According to MACE-MPA-0 (machine-learned potential), CoGeMn (space group P63/mmc, hexagonal) has a volume of 12.6 Å3/atom.
According to DFT (r2SCAN), BaHfP2 (space group P4/nmm, tetragonal) has a volume of 28.2 Å3/atom.
At the MACE-MPA-0 (machine-learned potential) level, Sc4InN5 (space group I4/m) shows a volume of 11.7 Å3/atom.
At the DFT (r2SCAN) level, Ag2HgSbTe4 (space group I-42m, tetragonal) shows a volume of 34.7 Å3/atom.
At the DFT (r2SCAN) level, CuSiSr (space group P63/mmc, hexagonal) shows a volume of 22.6 Å3/atom.
According to DFT (r2SCAN), BiOS (space group I4/mmm, tetragonal) has a volume of 18.9 Å3/atom.
According to mBEEF, O2Pt (space group Pa-3, cubic) (-1.2% biaxial strain in the (111) plane) has a volume of 9.7 Å3/atom.
At the HSE06+D3 level, C2H6Hg (space group P21/c) (at 0.5 GPa) shows a volume of 10.6 Å3/atom.
According to EAM (force field), Ni2PtTi (space group P4/mmm, tetragonal) (+1.5% biaxial strain in the (001) plane) (remark: doubtful: it relaxed to a cell whose proportions differ from the given one's by over 8%) has a volume of 13.2 Å3/atom.
At the DFT (r2SCAN) level, Ag5Li3 (space group P4/mmm, tetragonal) (at 12 GPa) shows a volume of 14.5 Å3/atom.
According to DFT (LDA), δ-SnAu (space group P63/mmc) has a volume of 22.2 Å3/atom. As measured, SnAu (P63/mmc) has a volume of 22.35 Å³/atom (diffraction).
According to DFT (PBEsol), Al8Ir (space group I4/mmm, tetragonal) has a volume of 15.3 Å3/atom.
At the DFT (LDA) level, Mg3S2Se (space group R3m, rhombohedral) shows a volume of 23.1 Å3/atom.
According to PET-OMat-S (machine-learned potential), BeCdHg4Te8Zn2 (space group Cm, monoclinic) (at 4 GPa) has a volume of 30.2 Å3/atom.
At the DFT (PBEsol) level, Ag5FBr4 (space group I4/mmm) shows a volume of 22.6 Å3/atom.
At the r²SCAN+rVV10 level, ScGe3BiTe6 (space group R3m) (at 4 GPa) shows a volume of 27.0 Å3/atom.
According to r²SCAN+D4, Ag5Cl2PS4 (space group Amm2, orthorhombic) has a volume of 21.1 Å3/atom. When it is measured, the volume is 21.53 Å³/atom (diffraction).
According to DFT (PBEsol), AlCu3Nb (space group Cmcm, orthorhombic) (-1.5% uniaxial strain along [001]) has a volume of 13.3 Å3/atom.
According to hybrid DFT (HSE06), Mo5Ti3 (space group Imm2, orthorhombic) has a volume of 15.6 Å3/atom.
At the DFT (r2SCAN) level, ZnPb3Se2Te2 (space group R3m) shows a volume of 30.4 Å3/atom.
According to PET-OMat-S+D3(BJ) (machine-learned potential), C4H8N10O8 (space group P-1, triclinic) (remark: doubtful: it relaxed to a cell whose proportions differ from the given one's by over 8%) has a volume of 10.1 Å3/atom. Experiment gives C4H8N10O8 (P-1) a volume of 9.79 Å³/atom (296 K, diffraction).
At the DFT (r2SCAN) level, Co3Ir (space group Pm-3m, cubic) shows a volume of 12.1 Å3/atom.
According to r²SCAN+rVV10, SSc2Te2 (space group R-3m, rhombohedral) (+0.8% biaxial strain in the (0001) plane) has a volume of 26.5 Å3/atom.
According to DFT (PBEsol), CoPd4 (space group I4/m, tetragonal) (spins ferromagnetic) has a volume of 13.9 Å3/atom.
According to DFT (PBEsol), ordered In0.25Ga0.375Al0.375As (space group P3m1, trigonal) (P3m1 order with 30% unlike pairs) has a volume of 24.1 Å3/atom.
According to rVV10, C7H3F2Sb (space group P21/m) has a volume of 13.1 Å3/atom.
According to EAM (force field), Al6Cu (space group C2/m, monoclinic) (at 5 GPa) has a volume of 14.5 Å3/atom.
At the DFT (r2SCAN) level, mu-phase Fe6Ta7 shows a volume of 14.8 Å3/atom.
According to DFT (PBEsol), Al6ScY2Zn6 (space group Fmmm, orthorhombic) (+2.4% uniaxial strain along [001]) has a volume of 17.7 Å3/atom.
At the DFT (r2SCAN) level, ordered Hf0.25Zr0.75N (space group C2/m, monoclinic) (-1.5% uniaxial strain along [100]) shows a volume of 11.9 Å3/atom.
According to hybrid DFT (HSE06), CoIn2 (space group Fddd, orthorhombic) (-0.75% uniaxial strain along [001]) has a volume of 17.8 Å3/atom. Measurements on unstrained CoIn2 (Fddd) find a volume of 18.46 Å³/atom (diffraction).
At the SevenNet-l3i5 (machine-learned potential) level, CuMoNbTi (space group Pmmm, orthorhombic) shows a volume of 15.8 Å3/atom.